{"formula": "fluorite-type cobalt disilicide", "case": "-2% uniaxial strain parallel to [001]", "xc": "RPBE", "electronic density of states near the Fermi level (within about 0.2 eV) [states/eV per atom]": 0.356, "average Fermi velocity [10⁵ m/s]": 7.233, "direction-averaged Drude plasma frequency [eV]": 6.293, "intraband plasma energy for polarisation parallel to the basal plane [eV]": 6.357, "intraband plasma energy for polarisation parallel to the c axis [eV]": 6.161, "ρ × λ (directional average) [10⁻¹⁶ Ω m²]": 9.390, "experiment": "unstrained CoSi2 (Fm-3m): plasma energy 5.8 eV (optical)"}
{"formula": "InAl2PAs2", "sg": "P3m1", "case": "-2.25% uniaxial strain along [1-100]", "xc": "DFT-PBEsol", "remark": "without LO-TO splitting", "highest Γ-point phonon frequency [cm^-1]": 416}
{"formula": "HfNi2Ga", "sg": "Fm-3m", "xc": "DFT-PBEsol", "unit-cell parameter a [Å]": 5.994, "density [g/cm3]": 11.28, "⟨dNN⟩ [Å]": 2.595, "experiment": "a = 6.045 Å (diffraction)"}
{"formula": "Ge3Si", "sg": "No. 115", "xc": "DFT-PBEsol", "Debye temperature from elastic wave velocities [K]": 397.7}